DFT results

Crystal  Space group  Case  Theory  Remark  Result  observed
BaPd(SeO3)2  No. 15  -  r²SCAN  -  net magnetic moment μ 0.00 μB per atom  -
Sc2Hf3N4  No. 164  -  r²SCAN  -  volume per atom 12.8 Å³/atom  -
Mg2CdS3 (010) surface  No. 9  -  HSE06, as a correction to r²SCAN+rVV10  -  IP (HSE06) 7.14 eV; E_vac − EC (HSE06) 3.50 eV  -
OsCu48Sn15  No. 42  -  r²SCAN  -  density 9.35 g/cm3; energy relative to competing phases 61 meV per atom; E_coh per atom 3.75 eV/atom; density of states at the Fermi level 0.33 per eV per atom  -
Nb54C  No. 123  nonmagnetic calculation  r²SCAN  -  volume per atom 17.9 Å³/atom  -
BeGa2S4  No. 82  -  r²SCAN  -  volume per atom 19.2 Å³/atom  -
Ga3SiCN3  No. 6  -  HSE  -  smallest vertical energy difference, up to 5 eV, between the electron band and the next band near the conduction band edge in HSE06 1.60 eV  -
HgBe15Se8S8  Fmm2  -  r²SCANh  -  theoretical E_gap with SO coupling 3.33 eV; density 3.89 g/cm3; energy relative to competing phases 50 meV per atom  -
LiAg5Cd4 (201) surface  No. 2  -  r²SCAN  -  specific surface energy 0.76 J m-2  -
zircon gadolinium orthovanadate  -  ion: H, by: interstitial, directions: 1  r²SCAN+U (on a learned potential's structures, which DFT didn't relax again where its forces were small, with any size correction from that potential's own relaxations)  -  interstitial H migration barrier along the lowest-energy path 0.36 eV  -
MnCo2In8  No. 65  -  r²SCAN  -  E_f -0.01 eV/atom  -
BaGa2I6  No. 146  -  r²SCAN+rVV10  -  incompressibility 9 GPa  -
LaNi2AsN  No. 63  -  r²SCAN  -  density 7.87 g/cm3; energy relative to competing phases -15 meV per atom; E_coh per atom 5.01 eV/atom; density of states at the Fermi level 0.70 per eV per atom  -
TiCo4Al3  I4/mmm  -  r²SCAN  -  majority-minus-minority spin polarisation of the current 0.00 %; minimum plasma frequency over all directions 0.77 eV; maximum plasma frequency over all directions 4.74 eV; resistivity–MFP product 17.3 10⁻¹⁶ Ω m²; best-axis ρλ product 11.7 10⁻¹⁶ Ω m²; resistivity × electron MFP, worst axis 379.5 10⁻¹⁶ Ω m²  -
Ti6N5  No. 12  -  r²SCAN+rVV10  -  net magnetic moment μ 0.00 μB per atom  -
Al32GeSi15Te16  No. 81  -  HSEsol  -  volume per atom 25.9 Å³/atom  -
Ba3ZrO5  No. 140  -  r²SCAN+rVV10  -  E_f -3.16 eV/atom  -
CsYZnSe3  No. 63  -  r²SCAN+rVV10  -  density 4.90 g/cm3; energy relative to competing phases -27 meV per atom; E_coh per atom 4.15 eV/atom  density 4.864 g/cm³ (orthorhombic, single crystal, 153 K, X-ray density)
Mg2Zn3SeS4  No. 119  -  r²SCAN  -  Eb (hydrogenic donor) 55.4 meV; donor Bohr radius 16.7 Å; ε_static (point-charge screening) 7.8  -
GdIrIn  No. 189  -  r²SCAN  -  E_f -0.77 eV/atom  -
Mg31PdGe16  I-43m  -  B3LYP  -  density 3.20 g/cm3; energy relative to competing phases 26 meV per atom  -
LaAu2In3  C2/m  (40-1) surface  r²SCAN  perhaps lowered by a distortion  specific surface energy 0.86 J m-2  -
chalcopyrite copper thiogallate  No. 122  -  the study of doping limits (r²SCAN, against HSE06's band edges)  -  n-type doping limit below the CBM 0.71 eV; p-type doping limit relative to the valence band maximum -0.33 eV; larger of the doping-limit offsets EC − E_lim(n) and E_lim(p) − EV 0.71 eV  -
Ga4Sb2O9  Pbam  -  HSE  -  theoretical E_gap 4.05 eV  -
AgIn3Sb2Te2  P-4m2  (114) surface, slab: large  the study of adsorption in HSE06 (starting from r²SCAN+rVV10's structures)  -  hybrid-DFT (HSE06) adsorption energy for *H 0.71 eV  -
KPbIO6  No. 149  -  r²SCAN  -  E_f -0.88 eV/atom  -
NaGaO2 (sodium metagallate)  No. 33  start: r²SCAN  GW (G₀W₀@r²SCAN)  -  theoretical E_gap 5.79 eV  -
B3 beryllium telluride  -  -  evGW0  -  theoretical E_gap 3.34 eV  band gap 2.7 eV (zincblende)
Be2TeSe  I-42d  -  G₀W₀@r²SCAN  -  theoretical fundamental band gap from G₀W₀ 3.59 eV  -
YMoO3  No. 62  -  r²SCAN+rVV10  -  E_f -2.86 eV/atom  -
Ca2Sn3O8  No. 12  -  r²SCAN  -  elongation of the equilibrium crystal shape 1.05; flatness of the Wulff polyhedron 1.411; dominant facet family's share of the equilibrium crystal shape (ECS) area 34 %; Wulff-shape surface energy Σγ_hkl A_hkl/ΣA_hkl 1.06 J m-2; nanoparticle formation energy (size 5 nm) -2.217 eV/atom; ECS sphericity 0.91  -
Ba4H6O  P63mc  (11-20) surface  r²SCAN  -  specific surface energy 0.36 J m-2  -